(211) Nb4WSi3 surface [I4/mcm] by r2SCAN meta-GGA => work function Φ 4.33 eV
(11-20) HfGeS3 surface [R3c] by r²SCAN+rVV10 => specific surface energy 0.61 J/m^2
BaSrMg2Zn2P4 [P21/m] by r²SCAN+rVV10 => ΔE_f -0.95 eV/atom
WOs3 [P63/mmc] by r2SCAN meta-GGA => orientationally averaged coefficient of linear thermal expansion α_L at 300 K from fully quasiharmonic r²SCAN calculations 5.4 ppm/°C, proportion of the positive part of the thermal expansion coefficient α at 300 K cancelled by phonons with Grüneisen parameter γ < 0, from the r2SCAN functional 0.00 %, thermal stress σ_th per kelvin on Si (α from r2SCAN) 2.06 MPa/K
Mg2ZnSbAs [P3m1] by r2SCAN meta-GGA => V/N 22.2 Å³/atom
magnesium chromite (MgCr2O4) [Fd-3m] by harmonic phonons (r²SCAN+U, with PBEsol+U's Born charges) => minimum Γ-point optical phonon frequency using r2SCAN with a Hubbard U correction (imaginary modes negative) 209 1/cm, r2SCAN+U maximum zone-center phonon frequency without the nonanalytic correction 682 1/cm, lowest phonon frequency at cell-doubling wave vectors (r2SCAN+U, negative if imaginary) 116 1/cm, frequency of the most unstable phonon mode from r²SCAN+U (negative, or 0 if all modes are stable) 0 1/cm, maximum phonon frequency ω_max calculated with r²SCAN+U 716 1/cm, average vibrational frequency from r2SCAN with a Hubbard U correction 423 1/cm [measured: highest zone-centre phonon = 684 cm⁻¹ (single crystal, Raman)]
SrClF3 [P-6m2] by PBE0 => calculated direct band gap 5.88 eV, calculated E_gap with SO coupling 5.79 eV, D_calc 3.10 g/cm^3, energy relative to the most stable decomposition products 93 meV per atom
La2AlBr3 [P-3m1] by r2SCAN meta-GGA (remark: the magnetic order is undecided) => largest local moment 0.20 Bohr magnetons, magnetization 0.04 T, absolute DOS spin polarization at E_F 4 %
AlGeTaO6 [P42nm] by r2SCAN meta-GGA => ΔE_f -2.71 eV/atom
OsTc7N4 [P-3m1] by r2SCAN meta-GGA => magnetic moment per atom 0.00 μB per atom
Na2NiSi11 [P42/mmc] by HSE06 hybrid DFT => magnetic moment per atom 0.00 μB per atom
Ti2FeNiSn2 [P-4m2] by r2SCAN meta-GGA => V/N 17.9 Å³/atom
BeB2O4 [R-3] by B3LYP => calculated band gap 9.89 eV
(10-14) V2CH surface [R-3m] by r2SCAN meta-GGA => work function Φ 4.02 eV
FeCo7 [Fm-3m] by r2SCAN meta-GGA => V/N 10.9 Å³/atom
KBiTi2O6 [Amm2] by r2SCAN meta-GGA => D_calc 5.92 g/cm^3, cohesive energy 5.62 eV/atom [measured: K0.5Bi0.5TiO3 (alloy, tetragonal, P4mm): density = 5.77 g/cm³ (ceramic, 298 K, X-ray density, powder XRD Rietveld)]